Computed values

tetragonal Fe4P2Zr in P4_2/mnm, no. 136 by r²SCAN → atomic volume 12.8 Å3/atom
tetragonal Bi2La4Te in I-42d, no. 122 by r²SCAN+rVV10 → atomic volume 33.1 Å3/atom
rhombohedral Fe9Ta2Tm in R-3m, no. 166 by r²SCAN → atomic volume 13.7 Å3/atom
hexagonal AlC2Nb4 in P6_3/mmc, no. 194 by GGA-PBEsol → atomic volume 14.1 Å3/atom
monoclinic O6Si2Zr in C2/c, no. 15 by r²SCAN → atomic volume 13.3 Å3/atom
trigonal Ni4O9Ta2 in P-3c1, no. 165 by r²SCAN+U → atomic volume 10.6 Å3/atom
rhombohedral B6ClK3O10 in R3m, no. 160 by r²SCANh → atomic volume 12.9 Å3/atom [experiment: volume = 12.91 Å³/atom (293 K, diffraction)]
monoclinic Ca3Pt4Y in Pm, no. 6 by r²SCAN → atomic volume 22.6 Å3/atom
Zr3Ag4 in I4/mmm by r²SCAN → atomic volume 19.5 Å3/atom
hexagonal C2GeHf3 in P6_3/mmc, no. 194 by r²SCAN → atomic volume 14.7 Å3/atom
rhombohedral BRbS2 in R-3c, no. 167 by r²SCAN+rVV10 → atomic volume 26.5 Å3/atom [experiment: volume = 26.48 Å³/atom (diffraction)]
Pt5B2 in C2/m by r²SCAN → atomic volume 13.2 Å3/atom
cubic Hf3OSc in Pm-3m, no. 221 by r²SCAN → atomic volume 18.4 Å3/atom
VCo in Pm-3m by r²SCAN → atomic volume 12.1 Å3/atom
orthorhombic AlInN2 in Pna2_1, no. 33 by r²SCAN → atomic volume 12.7 Å3/atom
hexagonal GaNTi2 in P6_3/mmc, no. 194 by r²SCAN → atomic volume 12.9 Å3/atom